DFT results

When a neutral cadmium-on-zinc antisite in Zn₂CdTe₃ (#36) (36-atom cell, from the pure elements) is calculated with HSE06 (remark: doubtful: it includes the strain energy of another functional's geometry), the formation energy E_f is 0.2 eV.
When hashemite (barium chromate) is calculated with r2SCAN+rVV10+SOC, the calculated lowest direct band-gap energy E_dir is 3.403 eV. Measurements on it find a band gap of 2.63 eV.
When a (10-10) surface slab of rubidium oxide (about 14 Å thick) is calculated with PBEsol, the calculated lowest direct band-gap energy E_dir is 0.262 eV.
We ran PBEsol+DMFT on nickel orthovanadate (#64) and found that its maximum dynamically screened moment of a d shell in the paramagnetic state is 1.829 Bohr magnetons and its max. instantaneous d moment is 1.880 Bohr magnetons.
We ran HSE06 on Ta₂WGe₆ (#21) and found that its density of states N(E) averaged over approximately EF ± 0.2 eV is 0.207 states/eV per atom.
When hexagonal niobium disilicide is calculated with r2SCAN, the cell volume per atom is 15 Å3/atom. In experiments on it, the volume is 14.60 Å³/atom (diffraction).
When Zr₂Nb₂C₃ (#12) is calculated with PET-OMAD-S (machine-learned potential), the bulk modulus B0 is 190 GPa.
When Pd₅Ag₂ (#15) is calculated with PBEsol, the density of states N(E) averaged over approximately EF ± 0.4 eV is 1.324 states/eV per atom, the Hill-averaged shear modulus GH is 46.91 GPa, the isotropic Young's modulus in the Voigt–Reuss–Hill (VRH) scheme is 129.2 GPa, the polycrystalline Poisson's ratio ν (Hill average) is 0.377, the longitudinal acoustic velocity (polycrystalline average) is 4.497 km s⁻¹ and the polycrystalline transverse sound velocity is 2.002 km s⁻¹.
We ran r2SCAN on the neutral tin vacancy in SnSi₅ (#36) (36-atom cell) and found that its density of states N(E) averaged over approximately EF ± 0.4 eV is 0.156 states/eV per atom.
When Pd₆Cu₆In₂Sn (#12) is calculated with PBEsol, the formation energy from the elements is -0.3 eV per atom.
When the (010) RuSb surface (#62) (7.6 Å film) is calculated with PBEsol, the average distance from each atom to its closest neighbor is 2.575 Å, the slab thickness d between the centres of the outermost atoms is 5.914 Å and the smallest interatomic separation is 2.559 Å.
When Cs substituting for Rb in RbKS (Pnma) (1 in 8) is calculated with evGW0@r2SCAN, the calculated max. energy gap near EF is 4.120 eV and the calculated ε(lowest unoccupied) − ε(highest occupied) is 4.120 eV.